Computed values

BaCa2Ag [P4/mmm] was studied in r²SCAN-L, where its computed VBM–CBM gap equals 0.00 eV. Within PET-MAD-S 1.6 (machine-learned potential), AsCl5Cs2 [I4mm, tetragonal] is found to have a V/N of 34.6 Å³/atom. As measured, unstrained ZnS (16-layer polytype, P63mc) has a volume of 19.78 Å³/atom (diffraction). ZnS [P63mc] (-0.5% uniaxial strain along [1-100]) was studied in Stillinger-Weber (force field), where its V/N equals 19.7 Å³/atom. Within DFT-r2SCAN, AgCl5Li4 [R3m, rhombohedral] (uniaxially strained by +2% along [1-100]) is found to have a mean strain normal to the load axis of -0.692 %. CaAuSi [P4/nmm] (on the lattice of CaRhSi) was studied in DFT-HSE06, where its density of states N(E) averaged over approximately EF ± 0.2 eV equals 0.357 states/eV per atom. stannite Cu2HgSe4Sn [I-42m, tetragonal] (uniaxial strain ∥ [110]: +1.5%, transverse dimensions constant) was studied in SevenNet-l3i5+D3(BJ) (machine-learned potential), where its min. optical phonon freq. at Γ (imag. as negative) equals 31.57 cm⁻¹. C2HfNb [R3m, rhombohedral] was studied in DFT-HSE06 (remark: without LO-TO splitting), where its maximum zone-center phonon frequency (no LO-TO splitting) equals 707 cm⁻¹. Mg2GeSiAs4 [I-42m] was studied in DFT-r2SCAN, where its V/N equals 23.9 Å³/atom.